Computed values

With DFT-PBEsol, we obtain for CsLiTa$_{2}$O$_{6}$ (Pmm2) a volume per atom of 17.8 Å³/atom. Calculations on CuMgO4Pb2 (P4/mmm) with DFT-PBE yield a volume per atom of 16.7 Å³/atom. With DFT-PBEsol, we obtain for CdInAlO4 (R3m) a volume per atom of 12.3 Å³/atom. Calculations on InScAlAs3 (Imm2) with DFT-PBE yield a volume per atom of 27.4 Å³/atom. With DFT-PBEsol, we obtain for CdTe (P6422) (+2% uniaxial strain along [0001]) a volume per atom of 30.6 Å³/atom. Experiment gives unstrained CdTe (F-43m) a volume of 34.01 Å³/atom (diffraction). Calculations on rock-salt sodium iodide with PW91 yield a volume per atom of 34.7 Å³/atom. When NaI (Fm-3m) is measured, the volume is 33.90 Å³/atom (diffraction). With DFT-PBE, we obtain for TaNb5Mo6Al4 (C2) (+1.2% biaxial strain in the (001) plane) a volume per atom of 16.7 Å³/atom. Calculations on δ-tungsten mononitride (P-6m2) with DFT-PBEsol yield a volume per atom of 10.1 Å³/atom. In the lab, it shows a volume of 10.23 Å³/atom (diffraction).